PtPdCo2Ge4 (space group Pm) by RPBE => computed band gap 0.0 eV
Al4 Pt1 (space group C2/m, monoclinic), at a pressure of 10 GPa by rSCAN => density of states within about 0.2 eV of the Fermi level 0.280 states/eV per atom
manganese(II) telluride (space group Fm-3m, cubic) by GGA-PBE (remark: not the ground state) => spin polarisation near the Fermi level -35.70 %, largest spin moment on one atom 3.797 μB [observed: MnTe (NiAs type, P63/mmc): ordered moment = 5 μB (for Mn)]
As1 In3 Sb2 (space group I-4m2, tetragonal) by GGA-PBE => volume 34 Å³/atom
Mo3 S5 Ta1 Te3 (space group Pm, monoclinic) by PBE+D3(BJ) => formation energy -0.7 eV/atom
rock-salt titanium mononitride, +1.5% (110) biaxial strain by GFN1-xTB (tight binding) => energy relative to the unstrained cell 5.532 meV/atom, mean in-plane stress, positive in tension 5.671 GPa
Ti4Nb3Al9 (space group P4/mmm), -3% biaxial strain in the (001) plane, other dimensions held by GGA-PBEsol (remark: doubtful) => energy relative to the unstrained cell 30.40 meV/atom
stishovite (SiO2) (space group P42/mnm), +0.75% shear strain between [110] and [001] by GGA-PBEsol => mean electronic relative permittivity 3.466 [observed: unstrained SiO2 (amorphous): electronic permittivity = 2.098 (extrapolated from visible refractive index, refractive index dispersion)]
BaAlGeH (space group P3m1), -0.75% uniaxial strain along [0001] by GGA-PBEsol (remark: without LO-TO splitting) => highest zone-center phonon 1245 cm-1 [observed: unstrained BaAlGeH (P3m1): highest zone-centre phonon = 1250 cm⁻¹ (powder, infrared and inelastic neutron scattering)]
Li2PbGeS4 (space group I-42m) by PET-OMat-S (machine-learned potential) => volume 21 Å³/atom
indium (space group I4_1/amd, tetragonal) by PET-OMat-S (machine-learned potential) => lowest optical phonon at the zone centre (negative if imaginary) -29.95 cm⁻¹
hexagonal zinc(II) selenide by GW (G0W0 from PBE) => computed band gap 2.4 eV [observed: band gap = 2.8 eV (wurtzite)]